First-principles data

compound, space group, functional, volume [Å³ per atom], experiment
Pt3Ag, P4/mmm, HSE06, 15.7, Pt3Ag (Pm-3m): volume 14.83 Å³/atom (diffraction)